crystal	space group	method	calculated bandgap [eV]	observed
half-Heusler ZrPtSn	-	r2SCAN	0.00	-
CaCrO4 (calcium chromate(VI))	No. 141	G0W0 with spin-orbit coupling	4.67	-
LiGeBr3	No. 62	DD-RSH-CAM with spin-orbit coupling	4.76	-
CsInBr3	No. 225	DD-r2SCANH with spin-orbit coupling	1.52	-
AlB2-type tungsten diboride	-	r2SCAN	0.00	WB2 (P63/mmc): band gap = 0 eV (metallic, no gap)
LiB2N2I	No. 44	HSE06	4.88	-
La2PdSn4	Amm2	r2SCAN	0.00	-
In2GaPS2	No. 156	HSE06	1.45	-
demicheleite-(I) (bismuth thioiodide)	No. 62	HSE06	2.41	band gap = 1.63 eV (band-edge photoluminescence peak at room temperature)
NaBaP	No. 189	optB86b-vdW	0.90	-
Sr4GeP4	No. 218	HSE06	1.74	-
BiIn2Se3I	No. 160	HSE06	1.39	-
Rb2KAlCl6	No. 225	r2SCAN+rVV10	5.51	-
LiBeB4N5	C2/c	HSE06	5.17	-
Na3SbS3 (trisodium thioantimonite)	No. 160	HSE06	1.25	-
ThHf2	No. 191	r2SCAN	0.00	-